DFT results

BaSnGeSbAs (P4$_2$, #77) by hybrid DFT (HSE06) => calculated band gap 0.46 eV
NaN$_3$H (P1, #1) by HSEsol => calculated band gap 4.47 eV
AlSi$_3$C$_3$N (R3m, #160), start: r²SCAN by GW (G₀W₀@r²SCAN) => calculated band gap 2.65 eV
TlCu$_2$VTe$_4$ (Cc, #9) by hybrid DFT (HSE06) => calculated band gap 0.93 eV
Bi12TiO20 (I23) by G0W0 with spin-orbit coupling => calculated band gap 3.52 eV; vs expt.: band gap 3.1 eV (optical absorption edge)
YTh$_2$Sn$_2$S$_3$ (I4/mmm, #139) by r²SCAN+rVV10 => calculated band gap 0.00 eV
Sm3CuGeS7 (P63) by hybrid DFT (HSE06) (remark: 4f levels left out) => calculated band gap 2.65 eV; vs expt.: band gap 2.29 eV (hexagonal, approximate)
Zn2PI (Pna21) by hybrid DFT (HSE06) => calculated band gap 2.95 eV
LiCaPtSb (F$\bar{4}$3m, #216) by hybrid DFT (HSE06) => calculated band gap 0.00 eV
C5A3 (Ca$_5$Al$_6$O$_{14}$) by DD-r²SCANH => calculated band gap 7.89 eV
BeGa$_2$O$_4$ (I$\bar{4}$2d, #122) by DFT (r2SCAN) => calculated band gap 3.57 eV
BaSrHgSn (Amm2) by DFT (r2SCAN) => calculated band gap 0.00 eV
CaGa$_2$N$_2$ (P$\bar{6}$m2, #187) by hybrid DFT (HSE06) => calculated band gap 2.18 eV
hexagonal La$_2$O$_3$ by hybrid DFT (HSE06) => calculated band gap 5.28 eV; vs expt.: band gap 5.5 eV
Ba2PbTi4SnO12 (Pmm2) by hybrid DFT (HSE06) => calculated band gap 2.74 eV
MgHgZn2Se4 (I-42m) by DD-r²SCANH with spin-orbit coupling => calculated band gap 2.21 eV
MgAs$_2$Te$_2$Se$_2$ (Pnma, #62) by hybrid DFT (HSE06) => calculated band gap 0.91 eV
ZnPtTeO$_6$ (P4$_2$nm, #102) by hybrid DFT (HSE06) => calculated band gap 2.24 eV
LiAlGe (F$\bar{4}$3m, #216) by hybrid DFT (HSE06) => calculated band gap 0.42 eV
BaPdP (P2$_1$/c, #14) by hybrid DFT (HSE06) => calculated band gap 0.50 eV
AgZn2InTe4 (I-4) by hybrid DFT (HSE06) => calculated band gap 1.34 eV
TaMo$_2$ (P$\bar{3}$m1, #164) by DFT (r2SCAN) => calculated band gap 0.00 eV
Mg$_3$In$_3$As$_3$Se$_2$S (Pmm2, #25) by hybrid DFT (HSE06) => calculated band gap 1.19 eV
TmMg$_7$Pd$_8$Sn$_8$ (F$\bar{4}$3m, #216) by DFT (r2SCAN) (remark: 4f levels left out) => calculated band gap 0.00 eV